First-principles data

Formula & Space group & Case & Method & Remark & Result & experiment \\
\hline
Ga4BAs3Sb2 & R3m & (11-20) surface, 4.0 Å film & GGA-PBEsol & - & electron affinity 3.84 eV & - \\
In2Sn7 & P-31m & (10-11) facet, film thickness 8.5 Å & GGA-PBEsol & - & surface energy 0.47 J/m² & - \\
NbO4Ti & Pmma & - & HSE & doubtful: it includes the strain energy of another functional's geometry & formation energy -2.82 eV per atom & - \\
Fr2Se2Zn & Ibam & - & DD-r2SCANH & - & theoretical widest gap near the Fermi level 3.481 eV; theoretical gap between filled and empty levels 3.481 eV & - \\
Ag5Ga6Mg & C2/m & (010) facet, film thickness 4.4 Å & HSE & - & theoretical band gap 0.00 eV & - \\
NiO3Pt & R-3 & (11-20) facet, film thickness 7.7 Å & AM05 & not the ground state & magnetic moment 0.27 μB per atom & - \\
Ni2SbSc & Fm-3m & Si atom occupying a Sb lattice site, 1 out of 8 & GGA-PBEsol & - & substitution energy -0.53 eV & - \\
Co3Ni5 & Cmmm & - & PBEsol+DMFT & - & theoretical band gap 0.00 eV & - \\
AgO8Pd4 & C2/m & (110) facet, film thickness 10.4 Å & AM05 & - & work function 6.42 eV & - \\
O4PuSr & R-3m & P atom occupying an O lattice site (4-fold site), 1 out of 16 & r2SCAN+SOC & - & net spin moment of the cell 6.832 μB; largest spin moment on one atom 2.755 μB; largest orbital moment on one atom, in size 1.515 μB & - \\
MnFe2Pt2Ni & P4/mmm & - & SevenNet-0 (machine-learned potential) & not the ground state & bulk modulus 299 GPa & - \\
ordered In0.4Al0.6P0.8Sb0.2 & R3m & (11-20) facet, film thickness 8.2 Å & TASK & - & ionization energy 5.38 eV & - \\
Te4Ti3 & C2/m & (110) facet, film thickness 10.7 Å & HSE & - & work function 4.48 eV & - \\
AuCuSn & P4/nmm & - & GGA-PBEsol & doubtful: two programs disagree under PBEsol & reflectance at 589 nm 78.69 %; refractive index at 193 nm 0.951 & - \\
Co4IrRu2 & R3m & (11-20) facet, film thickness 6.5 Å & MACE-MPA-0 (machine-learned potential) & - & surface energy 2.40 J/m² & - \\
AuLa & - & (001) film, t ≈ 9 Å, outermost Au atoms replaced with Si & GGA-PBEsol & - & mean distance to the nearest neighbour 2.974 Å; height between the outermost atoms 7.605 Å; distance from a replaced site to the nearest atom of the rest of the film 2.848 Å & - \\
CuHf4Zn3 & P4/mmm & (110) facet, film thickness 9.1 Å & HSE & - & theoretical band gap 0.00 eV & - \\
CuAl2-type NiTa2 & - & - & SG4 & - & density of states within about 0.4 eV of the Fermi level 0.926 states/eV per atom & - \\
M-type lutetium tantalate & - & Nb atom occupying a Lu lattice site, 1 out of 4 & r²SCAN & - & net spin moment of the cell 2 μB; largest spin moment on one atom 1.458 μB & - \\
FrMnSb & P4/nmm & neutral missing Mn atom, 24-atom supercell & HSE & doubtful: the moment doesn't fit the electron count, so bands are partly filled on this k-mesh & theoretical widest gap near the Fermi level 0.545 eV; theoretical gap between filled and empty levels 0.000 eV; net spin moment of the cell 3.5 μB; largest spin moment on one atom 4.397 μB & - \\
K2Li2TiS4 & P1 & - & GGA-PBEsol & - & median energy of the optical transitions 4.703 eV & - \\
AlGa2In3N6 & R3 & Cd atom occupying a Ga lattice site (site 1 of 2), 1 out of 4 & SevenNet-l3i5 (machine-learned potential) & - & substitution energy 2.13 eV & - \\
Ni4Ti & I4/m & - & r2SCAN+rVV10 & - & formation energy -0.26 eV per atom & - \\
MnB2 (manganese diboride) & C2/m & - & SevenNet-l3i5 (machine-learned potential) & - & volume 7.6 Å³ per atom & MnB2 (P6/mmm): volume 7.93 Å³/atom (diffraction) \\